{"compound": "ordered Sc0.5Al0.5N", "space_group": "C2/m", "system": "-2% [001] uniaxial strain", "method": "PBEsol", "lowest optical phonon frequency at Γ (imaginary shown as negative) [cm⁻¹]": 226.2, "mean clamped-ion dielectric constant": 8.088}
{"compound": "AlV2O4", "space_group": "Fd-3m", "system": "started as Imma", "method": "LDA", "remark": "not the ground state; doubtful", "mean atomic volume [Å3/atom]": 9, "lab value": "volume 9.82 Å³/atom (diffraction)"}
{"compound": "CsO3Cl", "space_group": "R3m", "system": "at the lattice parameters of RbO3Cl", "method": "LDA", "Hill shear modulus [GPa]": 20.91, "VRH Young's modulus [GPa]": 55.01, "elastic stiffness coefficient c11 [GPa]": 95.69, "elastic stiffness coefficient c12 [GPa]": 45.29, "elastic stiffness coefficient c13 [GPa]": 32.86}
{"compound": "TlScF4", "space_group": "P4/mmm", "system": "+2% [001] uniaxial strain", "method": "PBEsol", "E_strained − E_unstrained [meV atom⁻¹]": 1.284, "uniaxial stress (+ tensile, − compressive) [GPa]": 1.278}
{"compound": "MoW3S8", "space_group": "R3m", "system": "-0.75% biaxial strain in the (0001) plane", "method": "LDA", "E_strained − E_unstrained [meV atom⁻¹]": 1.905, "direction-averaged in-plane stress σip (positive for tension) [GPa]": -2.462}
{"compound": "InCu7O4", "space_group": "C2/m", "system": "+2.4% biaxial strain in the (001) plane", "method": "MACE-MPA-0 (machine-learned potential)", "E_strained − E_unstrained [meV atom⁻¹]": 2.204, "direction-averaged in-plane stress σip (positive for tension) [GPa]": 1.013}
{"compound": "Sn2O3", "space_group": "P21/c", "system": "at the lattice parameters of Pb2O3", "method": "HSE06@PBE", "calculated lowest direct bandgap [eV]": 2.244}
{"compound": "Ti3V3C4Si2", "space_group": "P3m1", "method": "SevenNet-l3i5 (machine-learned potential)", "remark": "without LO-TO splitting", "highest optical phonon frequency at Γ [cm⁻¹]": 647}
{"compound": "ordered Ga0.5Al0.5N", "space_group": "R3m", "method": "LDA", "mean atomic volume [Å3/atom]": 11}
{"compound": "ZB InP", "system": "-3% [110] uniaxial strain, lateral dimensions fixed", "method": "PBE", "average nearest-neighbor distance [Å]": 2.547, "shortest In–neighbor distance in the first coordination shell [Å]": 2.547, "distance from indium to the furthest atom in its first coordination sphere [Å]": 2.563}
{"compound": "LiCrNbO4", "space_group": "Imma", "method": "revPBE", "mean atomic volume [Å3/atom]": 11}
{"compound": "LuTaO4", "space_group": "P-4m2", "system": "at 3 GPa", "method": "PBE0@PBE", "calculated band-gap energy [eV]": 5.2}
{"compound": "MgZnSi2N4", "space_group": "Pc", "system": "+1% isotropic strain within the (001) plane", "method": "PET-MAD-S 1.6+D3(BJ) (machine-learned potential)", "E_strained − E_unstrained [meV atom⁻¹]": 2.189, "direction-averaged in-plane stress σip (positive for tension) [GPa]": 3.425}
{"compound": "CoNiCuAl3", "space_group": "Cmcm", "system": "at 9 GPa", "method": "r²SCAN", "density of states within about 0.4 eV of the Fermi energy [states/eV per atom]": 0.442}
{"compound": "Ti2RuNiSi2", "space_group": "P21/m", "method": "PET-OMat-S (machine-learned potential)", "remark": "without LO-TO splitting", "highest optical phonon frequency at Γ [cm⁻¹]": 417}
{"compound": "SrPd2As2", "space_group": "I4/mmm", "system": "on the lattice of SrFe2As2", "method": "PBE", "calculated band-gap energy [eV]": 0.0, "lab value": "unstrained SrPd2As2 (I4/mmm): band gap 0 eV (a metal, no gap)"}
{"compound": "Ge2CdZnO4", "space_group": "Cm", "method": "MACE-MPA-0 (machine-learned potential)", "remark": "without LO-TO splitting", "highest optical phonon frequency at Γ [cm⁻¹]": 557}
{"compound": "SrNi2As2", "space_group": "I4/mmm", "system": "-1.2% isotropic strain within the (001) plane", "method": "PBE", "calculated band-gap energy [eV]": 0.0, "lab value": "unstrained SrNi2As2 (I4/mmm): band gap 0 eV (a metal, no gap)"}
{"compound": "ordered Sn0.5Ge0.25Si0.25", "space_group": "P-4m2", "method": "GFN1-xTB (tight binding)", "Hill shear modulus [GPa]": 15.85, "VRH Young's modulus [GPa]": 44.00, "elastic stiffness coefficient c11 [GPa]": 82.79, "elastic stiffness coefficient c12 [GPa]": 60.32, "elastic stiffness coefficient c13 [GPa]": 55.30, "elastic stiffness coefficient c33 [GPa]": 84.05}
{"compound": "YAgSTe", "space_group": "Pmm2", "method": "r²SCAN", "formation energy per atom [eV/atom]": -1.3}
{"compound": "Ag2CdTl", "space_group": "Pmm2", "method": "LDA", "remark": "doubtful: it includes the strain energy of another functional's geometry", "formation energy per atom [eV/atom]": 0.1}
{"compound": "SrCaNi5Zn5", "space_group": "Cmm2", "system": "-1.5% uniaxial strain along [100]", "method": "LDA", "mean atomic volume [Å3/atom]": 15}
{"compound": "CuBiO3", "space_group": "R-3c", "system": "6 GPa", "method": "MACE-MPA-0 (machine-learned potential)", "mean atomic volume [Å3/atom]": 13}
{"compound": "Ga2AsCl", "space_group": "Pmn21", "method": "PBEsol", "mean atomic volume [Å3/atom]": 26}
{"compound": "Au5Sb", "space_group": "R32", "system": "+0.8% isotropic strain within the (0001) plane", "method": "PBEsol", "mean atomic volume [Å3/atom]": 18}
{"compound": "TlPbI3", "space_group": "Pm-3m", "method": "rSCAN", "formation energy per atom [eV/atom]": -0.8}
{"compound": "B8 AlP", "method": "PBEsol", "volumetric mass density [g/cm3]": 3.021, "average nearest-neighbor distance [Å]": 2.516, "cell parameter a [Å]": 3.572, "c lattice constant [Å]": 5.764, "shortest distance between aluminum and a neighbouring atom [Å]": 2.516, "lab value": "AlP (F-43m): density 2.42 g/cm³"}
{"compound": "K3Cu3As2", "space_group": "R-3m", "system": "+3% isotropic strain within the (0001) plane", "method": "GLLB-SC", "harmonic mean of the directional hole effective masses [m₀]": 0.941}
{"compound": "SiO2", "space_group": "Cc", "method": "HSE06@PBE", "calculated band-gap energy [eV]": 7.4, "lab value": "SiO2 (quartz, P3121): band gap 9.0 eV (approximate)"}
{"compound": "LaAuAl3", "space_group": "I4mm", "system": "at 3 GPa", "method": "MACE-MPA-0 (machine-learned potential)", "lowest optical phonon frequency at Γ (imaginary shown as negative) [cm⁻¹]": 74.07}
{"compound": "HgZnS2", "space_group": "P63mc", "system": "at 4.5 GPa", "method": "PBE+U", "calculated lowest direct bandgap [eV]": 0.647}
{"compound": "NbVWS8", "space_group": "Cm", "system": "2 GPa", "method": "r2SCAN+D3(BJ)", "distance from vanadium to the furthest atom in its first coordination sphere [Å]": 2.391, "volume change [%]": -7.088}